Task: estimate the r²SCAN result for orthorhombic GeSi₂O₆ (space group C222).
Answer: calculated minimum direct band gap 5.417 eV

Task: estimate the PBE0@PBE result for 4H-SiC (space group P6₃mc) ((112̄0) biaxial strain, ε = +1%).
Answer: calculated minimum direct band gap 4.969 eV
When unstrained SiC (3C, F-43m) is measured, the smallest direct gap is 6.0 eV (298 K).

Task: estimate the MS2 result for NaCl-type CaTe.
Answer: calculated minimum direct band gap 3.002 eV

Q: What does vdW-DF-C09 give for tetragonal TlRbH₂ (space group P4/mmm) (using the CsRbH₂ cell parameters)?
A: The calculated minimum direct band gap is 1.089 eV.

Task: estimate the HSE result for a two-dimensional crystal of ZrSnSe₄ (biaxial strain ε_∥ = +3%).
Answer: calculated minimum direct band gap 0.794 eV

Q: What does HSE06@PBE give for a two-dimensional crystal of HgBiSeS₂?
A: The calculated minimum direct band gap is 1.592 eV.

Task: estimate the vdW-DF-cx result for In3GaSe3S (space group P3m1).
Answer: calculated minimum direct band gap 0.328 eV

Task: estimate the GGA-PBEsol result for rhombohedral In₂GaAlO₆ (space group R3).
Answer: calculated minimum direct band gap 2.176 eV

Task: estimate the HSE06@PBE result for MgZnSn2O6 (space group R3).
Answer: calculated minimum direct band gap 3.880 eV

Task: estimate the r²SCAN result for Cu3IBr2 (space group P-3m1).
Answer: calculated minimum direct band gap 0.740 eV

Task: estimate the PBEsol0 result for rhombohedral Mg₂TiSiO₆ (space group R3).
Answer: calculated minimum direct band gap 6.029 eV

Q: What does rev-vdW-DF2 give for Ge2SbAsSe5 (space group P3m1)?
A: The calculated minimum direct band gap is 0.173 eV.

Q: What does PBE0@PBE give for AuTeI (space group P21/c) (-3% biaxial strain in the (010) plane)?
A: The calculated minimum direct band gap is 1.804 eV.
Measurements on unstrained AuTeI (P21/c) find an optical gap of 0.9 eV (approximate value, spectral reflectance).

Q: What does HSE give for 4H-CdI₂?
A: The calculated minimum direct band gap is 3.295 eV.
Experimentally, it has a smallest direct gap of 3.8 eV (at an unstated temperature, by optical reflectivity, on a single crystal).

Q: What does r²SCAN give for Li3BiO4 (space group Pmn21)?
A: The calculated minimum direct band gap is 1.759 eV.

Q: What does r²SCAN give for trigonal Ge₅Si₇ (space group P3m1) (+2% [11̄00] uniaxial strain)?
A: The calculated minimum direct band gap is 0.458 eV.

Task: estimate the GGA-PBE result for zinc-blende CdS.
Answer: calculated minimum direct band gap 1.002 eV
Experimentally, CdS (F-43m) has a band gap of 2.41 eV (cubic).

Task: estimate the HSEsol result for Cs2AgLaCl6 (space group Fm-3m).
Answer: calculated minimum direct band gap 5.374 eV

Task: estimate the revPBE result for zinc-blende ZnS.
Answer: calculated minimum direct band gap 2.056 eV
As measured, it has a band gap of 3.68 eV (zincblende, 300 K).

Q: What does HSE06@PBE give for fluorite-type BaBr₂?
A: The calculated minimum direct band gap is 5.817 eV.

Q: What does GW (G0W0 from PBE) give for hexagonal AlBN₂ (space group P6̄m2)?
A: The calculated minimum direct band gap is 3.737 eV.

Task: estimate the PBE0 result for tetragonal KLiH₂S₂ (space group P4̄m2).
Answer: calculated minimum direct band gap 4.943 eV

Task: estimate the revPBE result for a two-dimensional crystal of MoS₂.
Answer: calculated minimum direct band gap 1.634 eV

Q: What does GW (G0W0 from PBE) give for trigonal ZrSSe (space group P3m1) (using the SnSSe cell parameters)?
A: The calculated minimum direct band gap is 2.011 eV.

Task: estimate the rev-vdW-DF2 result for rhombohedral ScSbTe₃ (space group R3m).
Answer: calculated minimum direct band gap 0.617 eV

Q: What does vdW-DF-cx give for In2CH2 (space group I-4m2)?
A: The calculated minimum direct band gap is 1.067 eV.

Task: estimate the r2SCAN+SOC result for Li2BiAsF12 (space group P-1).
Answer: calculated minimum direct band gap 3.428 eV

Task: estimate the HSE03 result for trigonal Mg₂Cd₄Se₃Te₃ (space group P3m1).
Answer: calculated minimum direct band gap 1.169 eV

Task: estimate the PW91 result for orthorhombic Sr₂ZrPbO₆ (space group Amm2).
Answer: calculated minimum direct band gap 1.413 eV

Q: What does PBE+D4 give for orthorhombic InGaAl₃P₅ (space group Imm2)?
A: The calculated minimum direct band gap is 1.466 eV.

Q: What does GGA-PBE give for monoclinic LaLuTa₂O₈ (space group P2) (using the YLuTa₂O₈ cell parameters)?
A: The calculated minimum direct band gap is 4.156 eV.

Task: estimate the LDA result for orthorhombic Cs₂Nb₂I₃Br₃ (space group Amm2) ((001) biaxial strain, ε = +1%).
Answer: calculated minimum direct band gap 0.840 eV